According to SevenNet-l3i5+D3(BJ) (machine-learned potential), Ge1 Mg2 O6 Ti1 (#9) has a bulk modulus of 102 GPa.

According to PBE, 4H-germanium has a bulk modulus of 60 GPa. Measurements on Ge (Fd-3m) find a bulk modulus of 77 GPa (298 K).

At the MACE-MPA-0 (machine-learned potential) level, N2 O1 Zr2 (#139) shows a bulk modulus of 131 GPa.

According to r²SCAN, InTe (Fm-3m) has a bulk modulus of 46 GPa. Experimentally, it has a bulk modulus of 69.7 GPa (6-coordinate).

At the PBEsol level, Al2 N1 P1 (#156) shows a bulk modulus of 117 GPa.

According to PET-OMat-S (machine-learned potential), Cl1 Sb1 Sr2 (#156) has a bulk modulus of 23 GPa.

According to SevenNet-0 (machine-learned potential), B1 In1 N1 Sb1 (#156) (remark: doubtful: it relaxed to a cell whose proportions differ from the given one's by over 8%) has a bulk modulus of 62 GPa.

According to r²SCAN, rock-salt TaC (Fm-3m) has a bulk modulus of 340 GPa. In the lab, it shows a bulk modulus of 344 GPa (room-temperature experiment of Brown et al. 1966).